Computed values

Task: estimate the PW91 result for cubic LaFeO3 (Pm-3m) (at 7.5 GPa) (remark: doubtful).
Answer: largest spin moment on one atom 2.339 μB
When LaFeO3 (Pnma) at ambient pressure is measured, the ordered moment is 4.6 μB (for Fe).

Q: What does GGA-PBEsol give for an ultrathin sheet of CrRuCl₆?
A: The largest spin moment on one atom is 2.808 μB.

Task: estimate the r²SCAN result for monoclinic FeCoSr₂F₉ (P2₁).
Answer: largest spin moment on one atom 4.260 μB

Q: What does r²SCAN give for tetragonal CrCuTl₄F₈ (P4/mmm)?
A: The largest spin moment on one atom is 3.280 μB.

Task: estimate the r²SCAN result for orthorhombic VCoHgO₄ (Cmcm).
Answer: largest spin moment on one atom 2.690 μB

Task: estimate the GGA-PBE result for LiNbO3-type manganese titanate.
Answer: largest spin moment on one atom 4.173 μB
Measurements on it find an ordered moment of 3.9 μB (for Mn, at 2 K, by neutron diffraction).

Task: estimate the GGA-PBE result for VOF (R-3).
Answer: largest spin moment on one atom 1.666 μB

Task: estimate the r²SCAN result for trigonal Nb₃Ni₂K₃O₁₂ (P31m).
Answer: largest spin moment on one atom 1.720 μB

Task: estimate the RPBE result for rhombohedral Ti₂CoMgO₆ (R3) (+3.6% uniaxial strain along [1-100]).
Answer: largest spin moment on one atom 2.586 μB

Task: estimate the GGA-PBEsol result for cubic Pt₂CoFe (Fm3̄m) (remark: not the ground state).
Answer: largest spin moment on one atom 2.980 μB

Task: estimate the GGA-PBE result for trigonal V₂NbO₆ (P3̄m1) (on the lattice of NbZr2O6) (remark: doubtful).
Answer: largest spin moment on one atom 1.290 μB

Task: estimate the LDA result for rhombohedral Bi₂MnSe₂Te₂ (R3m) (+2% biaxial strain in the (0001) plane).
Answer: largest spin moment on one atom 4.654 μB